Calculated properties

crystal, symmetry, system, experiment, functional, cell volume per atom [Å³/atom]
TaMoO5, C2/c, -, -, r²SCAN+U, 12.1
L12 Pd₃La, -, spin-unpolarized, Pd3La (Pm-3m): volume 18.89 Å³/atom (diffraction), DFT-r2SCAN, 18.5
W₇VS₁₆, P6̄m2, -, -, HSE06+D3, 16.6
Hf4N3, C2/m, -, -, DFT-r2SCAN, 13.2
Ga₅Sc₃O₁₂, Ia3̄d, -, -, DFT-HSE06, 10.7
V₂Bi₄O₁₁, P2₁/c, -, -, DFT-r2SCAN, 14.4
Zn4MnTe4Se, I-4, -, -, r²SCAN+rVV10, 27.4
Pd₄Ca₂Ge₃, Cmce, -, -, DFT-r2SCAN, 18.0